BrClI2Ti in Cmmm, orthorhombic, 1/1 SL by HSE06+D3 => V/N 32.9 Å^3/atom
AsLi2PS2Se2 in Pm, monoclinic, 2/2 SL by DFT-LDA => V/N 18.4 Å^3/atom
C3NbTaTi2 in Cm, monoclinic, 1/1 SL by PET-OMAD-S (machine-learned potential) => V/N 11.8 Å^3/atom
RhTi2 in C2/m, monoclinic by PET-OMAD-S (machine-learned potential) => V/N 15.1 Å^3/atom
AuPbSnSr in C2/m, monoclinic, 2/2 SL by r2SCAN meta-GGA => V/N 29.2 Å^3/atom
In4SeS in R3m, 1 + 1 superlattice by r2SCAN meta-GGA => V/N 26.4 Å^3/atom
CoInSn in P4/nbm, tetragonal, 2/2 SL by HISS => V/N 17.8 Å^3/atom
Fe2GaTi in P4/mmm, tetragonal by PET-OMat-S (machine-learned potential) => V/N 12.5 Å^3/atom [experiment: Fe2GaTi (Fm-3m): volume 12.54 Å³/atom (diffraction)]